Simulation summary

Crystal  Space group  System  Functional  Remark  Result  experiment
In4Te2S  P21212, orthorhombic  temperature: 300, doping: 19  a constant relaxation time in r2SCAN with spin-orbit coupling  -  Seebeck coefficient at 300 K and an electron concentration of 10¹⁹ cm⁻³ in the constant relaxation time approximation -117 μV K⁻¹; CRTA Seebeck coefficient α at n_h = 10¹⁹ cm⁻³ and T = 300 K 302 μV K⁻¹  -
Cs2PbGe  I41/a, tetragonal  -  hybrid DFT (HSE06)  -  theoretical band-gap energy 1.18 eV  -
Y11Fe12C18  I-43m, cubic  double counting: fixed, bands: r2scan, kelvin: 600  r2SCAN+DMFT at 600 K with a fixed double counting, paramagnetic, with an assumed rate for phonons  -  DMFT resistivity at 600 K 248 uOhm cm  -
SiO2  Cc  -  DFT (r2SCAN)  -  mean atomic volume 15.0 Å³/atom  volume 14.74 Å³/atom (diffraction)
NaTiOF3  Cmc21  -  r2SCANh  without LO-TO splitting  highest optical phonon frequency at Γ 968 cm-1  -
ZnBe4Te5  I-4, tetragonal  temperature: 300  DFT (r2SCAN)  -  c-axis lattice thermal conductivity at 300 K from the Boltzmann transport equation with r2SCAN 22.03 W/(m K); lattice thermal conductivity enhancement on isotopic purification at 300 K (r2SCAN) 14.5 %  -
NiSiO3 (nickel metasilicate)  R-3, rhombohedral  temperature: 300  Boltzmann equation in r2SCAN+U  -  mean fractional linewidth ⟨Γ/ω⟩ at T = 300 K from the r2SCAN+U phonon Boltzmann equation 0.90 %; wave-like tunneling fraction of the lattice thermal conductivity at 300 K from the Boltzmann transport equation with r2SCAN+U 2.00 %  -
Bi6CuRh7Se10  R-3, rhombohedral  temperature: 300  Boltzmann equation in PET-MAD, on a structure that the potential relaxed and DFT didn't  -  isotropic average of the lattice thermal conductivity κ_l at 300 K from MLP-based BTE calculations 1.15 W/(m K); lattice thermal conductivity along the most conductive direction at 300 K from the Boltzmann transport equation with a machine-learned potential 1.19 W/(m K); lattice thermal conductivity along the least conductive direction at 300 K (BTE, machine-learned potential) 1.09 W/(m K); highest-to-lowest directional ratio of lattice thermal conductivity κ_l at 300 K obtained by solving the BTE with a machine learning potential (MLP) 1.09; κ_L,avg (300 K, isotopically pure, BTE, MLIP) 1.16 W/(m K); average phonon linewidth-to-frequency ratio at 300 K from the Boltzmann transport equation with a machine-learned interatomic potential 4.89 %  -
rutile platinum(IV) oxide  P42/mnm, tetragonal  (221) face  DFT (r2SCAN)  -  surface formation energy 1.72 J m⁻²  -
Mg2IrTcO6  Pc  -  DFT (r2SCAN)  -  lowest energy among non-FM spin configurations, referenced to FM -24 meV per magnetic atom  -
rock-salt SnSe  Fm-3m  (210) surface  r2SCAN+rVV10  perhaps lowered by a distortion  surface formation energy 0.34 J m⁻²  -
HfOCl2  Immm, orthorhombic  -  r2SCAN+rVV10  -  theoretical band-gap energy 2.73 eV  -
Cu2CdGeTe2S2  C2, monoclinic  (10-1) face  DFT (r2SCAN)  -  surface formation energy 0.40 J m⁻²  -
rock-salt strontium telluride  Fm-3m, cubic  (100) face  r2SCAN+rVV10  -  surface formation energy 0.43 J m⁻²  -
LaZnSbO  P4/nmm, tetragonal  temperature: 300  hybrid DFT (HSE06)  -  HSE06 BTE lattice thermal conductivity κ_L in the best-conducting direction at 300 K 4.47 W/(m K); average lattice thermal conductivity without isotope scattering at 300 K from the Boltzmann transport equation using HSE06 3.60 W/(m K); proportion of heat-carrying phonon scattering due to 4-phonon interactions at 300 K (Peierls-Boltzmann equation, HSE06 hybrid functional) 10.0 %; phonon mean free path at 50% cumulative lattice thermal conductivity at 300 K (BTE, HSE06) 13.9 nm; κ_lat (a axis, 300 K, HSE06 BTE) 4.47 W/(m K); κ_L along b at 300 K (BTE, HSE06) 4.47 W/(m K)  -
half-Heusler ScPtSb  -  (210) face  DFT (r2SCAN)  -  surface formation energy 1.46 J m⁻²  -